Calculated properties

According to PET-MAD-S 1.6 (machine-learned potential), Sr6SnS8 (Fm-3m) has a bulk modulus of 48 GPa. At the hybrid DFT (HSE06) level, CaB2ZrS3O3 (P1) (remark: doubtful) shows a hole mass (harmonic mean over directions) of 1.186 m_e. At the DFT (LDA) level, Na2LiTlI4 (Cmmm) (-0.5% biaxial strain in the (010) plane) shows a lowest optical phonon at the zone centre (negative if imaginary) of 33.01 cm⁻¹, a mean electronic relative permittivity of 4.714 and a long-wavelength refractive index (mean over directions) of 2.171. At the DFT (r2SCAN) level, K2YTlI6 (R3, no. 146) shows a volume of 47.5 Å³ per atom. According to DFT (r2SCAN), Sr2Y3ScO8 (Pmn21, no. 31) has a static dielectric constant of 19.2. According to r2SCAN+rVV10, Ti4FeZn (P4/mmm) has a density of states within about 0.4 eV of the Fermi level of 0.723 states/eV per atom. According to GW (G₀W₀@r2SCAN), CaGa2P2O7 (R32) has a theoretical smallest direct gap of 6.236 eV. According to DFT (LDA), Nb2VRh (P4/mmm, no. 123) has a lowest optical phonon at the zone centre (negative if imaginary) of 127.2 cm⁻¹. According to hybrid DFT (HSE06), ordered Hg0.75Zn0.25Se0.25S0.25Te0.5 (Amm2, no. 38) has a hole mass (harmonic mean over directions) of 0.086 m_e and an energy of mixing from Hg3ZnSe2Te2 and Hg3ZnS2Te2 in the Amm2 structure of -2.904 meV/atom. At the DFT (r2SCAN) level, ZrAuCu4 (F-43m, no. 216) shows a density of states within about 0.2 eV of the Fermi level of 0.526 states/eV per atom, a Drude plasma energy (mean over directions) of 4.227 eV and a resistivity times mean free path, ρλ (mean over directions) of 11.08 10⁻¹⁶ Ω m². According to DFT (r2SCAN), Ir2TiAl4 (R-3m, no. 166) has a formation energy of -0.89 eV per atom. At the hybrid DFT (HSE06) level, Ti3AlC (Pm-3m, no. 221) (+1.2% biaxial strain in the (001) plane) shows a volume of 14.5 Å³ per atom. According to DFT (r2SCAN), rutile GeO2 (+2.4% uniaxial strain along [110], other dimensions held) has a theoretical smallest direct gap of 2.150 eV. In experiments on unstrained GeO2 (rutile, P42/mnm), the band gap is 4.68 eV. According to SevenNet-0 (machine-learned potential), V2CAl (R-3m) has a bulk modulus of 171 GPa. As measured, V2CAl (P63/mmc) has a bulk modulus of 201 GPa (powder, synchrotron X-ray diffraction in diamond-anvil cell). At the DFT-PBEsol level, Sc3PtO (Pm-3m, no. 221) shows a bulk modulus of 140 GPa. According to HISS, MgZn5 (R32, no. 155) has a theoretical band gap of 0.00 eV. As measured, MgZn5 (phase not stated) has a band gap of 0 eV (metallic, no gap). According to DFT (r2SCAN), Zr3In2Ga (P4/mmm, no. 123) has a resistivity times mean free path, ρλ (along c) of 41.03 10⁻¹⁶ Ω m². At the DFT (LDA) level, LiY2AuO2Te2 (P-4m2) (+2.4% uniaxial strain along [100]) shows a theoretical smallest direct gap of 1.190 eV. At the DFT (r2SCAN) level, Hg3SSe2 (P3m1, no. 156) (-2.4% uniaxial strain along [11-20], other dimensions held) shows a mean distance to the nearest neighbour of 2.609 Å, a shortest distance from Hg to its first shell of neighbours of 2.548 Å and a longest distance from Hg to its first shell of neighbours of 2.671 Å. According to SCAN, CdInSbTe (R3m, no. 160) (remark: doubtful: the gap is so narrow that the bands may be crossed or inverted) has a theoretical smallest direct gap of 0.136 eV. At the DFT-PBEsol level, Sc2ZrZn (P4/mmm, no. 123) shows a formation energy of -0.20 eV per atom. According to DFT (LDA), Hg3BeSeTe3 (Pmm2, no. 25) has a theoretical band gap of 0.00 eV. At the DFT-PBEsol level, WSi (P4/nmm, no. 129) (-1% uniaxial strain along [100]) (remark: without LO-TO splitting) shows a highest zone-center phonon of 386 cm⁻¹. At the DFT (r2SCAN) level, MgSrZnN2 (I4mm, no. 107) shows a density of 4.199 g/cm³, a mean distance to the nearest neighbour of 2.003 Å, a lattice constant a of 3.629 Å, a lattice constant c of 12.33 Å and a mean distance from the Mg site to its 5 nearest neighbours of 2.502 Å.